HSE06+D3 run on alpha-SeO2 finished: volume = 14.4 Å³ per atom; vs lab value: volume 14.75 Å³/atom (286 K, diffraction)
PBE0 run on rubidium copper chloride Rb2CuCl4 (Cmce, #64) finished: theoretical band gap = 3.51 eV
PBE+D3 run on foordite (SnNb2O6) finished: theoretical least direct gap = 1.94 eV
HSE06+D3 run on fcc Ir (Fm-3m, #225) finished: isotropic shear modulus = 291 GPa, isotropic Young's modulus = 715 GPa, isotropic Poisson's ratio = 0.228, elastic constant C11 = 741 GPa, elastic constant C12 = 288 GPa, elastic constant C13 = 288 GPa; vs lab value: shear modulus 210 GPa (fcc, 293 K), Young's modulus 517 GPa, Poisson's ratio 0.26, C11 580 GPa (fcc, 298 K), C12 242 GPa (single crystal, 300 K)
optB88-vdW run on GdAl2 intermetallic (Fd-3m, #227) finished: elastic constant C33 = 158 GPa, elastic constant C44 = 54.3 GPa, elastic constant C66 = 54.3 GPa; vs lab value: C44 64.61 GPa (4 K, measured elastic constants)
vdW-DF3-opt2 run on LuMnO3 (P63cm) finished: bulk modulus = 169 GPa
r²SCAN run on L21 Pd2HfAl finished: volume = 16.3 Å³ per atom
r2SCAN+D4 run on α-WCl6 finished: volume = 26.0 Å³ per atom; vs lab value: volume 25.50 Å³/atom (diffraction)
MS2 run on orthorhombic K3SbS4 finished: formation energy = -1.01 eV per atom
revTPSS run on Mn3Si (Fm-3m) finished: spin moment of Mn = 2.43 μB; vs lab value: ordered moment 1.72 μB (D0_3, for Mn, 4.2 K, C site)
PET-MAD (a learned potential that was trained on r2SCAN), at its own relaxed structure and not DFT's run on cubic CaTiO3 (Pm-3m, #221) finished: volume = 11.4 Å³ per atom; vs lab value: CaTiO3 (Pnma): volume 11.17 Å³/atom (diffraction)
MS2, Reuss's bound, as under hydrostatic pressure run on PbBrF (P4/nmm, #129) finished: bulk modulus = 30 GPa
r²SCAN run on gallium tin sulfide Ga4SnS7 (Pc, #7) finished: volume = 23.5 Å³ per atom; vs lab value: volume 22.91 Å³/atom (293 K, diffraction)
r2SCAN0 run on YAP (YAlO3) finished: lattice constant a = 5.295 Å, lattice constant b = 7.332 Å, lattice constant c = 5.152 Å; vs lab value: a = 5.32 Å (powder XRD, on the paper's own axes)
HSE run on Na2ZnGe2S6 (Cc, #9), on the r2SCAN structure finished: theoretical band gap = 3.49 eV; vs lab value: band gap 3.25 eV
LDA run on akimotoite (MgSiO3) finished: formation energy = -3.13 eV per atom; vs lab value: formation enthalpy -1486.6 kJ/mol, or -3.0815 eV/atom (ilmenite, 298 K)
SCAN run on tetragonal U3Si finished: volume = 18.1 Å³ per atom; vs lab value: volume 19.77 Å³/atom (diffraction)
r2SCAN, at 300 K with vibrations run on β-brass (CuZn) (Pm-3m, #221) finished: volume = 12.7 Å³ per atom; vs lab value: volume 12.77 Å³/atom (diffraction)
PBE0 run on tetragonal KO2 finished: spin moment of O = 0.31 μB
r2SCAN+D4 run on rock-salt RbI (Fm-3m, #225) finished: bulk modulus = 12 GPa; vs lab value: bulk modulus 10.6 GPa (rocksalt, 293 K)
vdW-DF2 run on dolomite (CaMg(CO3)2) finished: elastic constant C33 = 111 GPa, elastic constant C44 = 39.7 GPa, elastic constant C66 = 65.6 GPa; vs lab value: C33 115 GPa (Brillouin scattering), C44 39.8 GPa (dolomite, 298 K)
r2SCANh run on alpha-Mg3Sb2 finished: theoretical least direct gap = 2.16 eV
revTPSS run on filled skutterudite CeOs4P12 finished: formation energy = -0.61 eV per atom
PBE0 run on rock-salt LaS (remark: the same as without the splitting, since it is a metal in PBE0) finished: highest phonon at Γ with LO-TO splitting = 265 cm⁻¹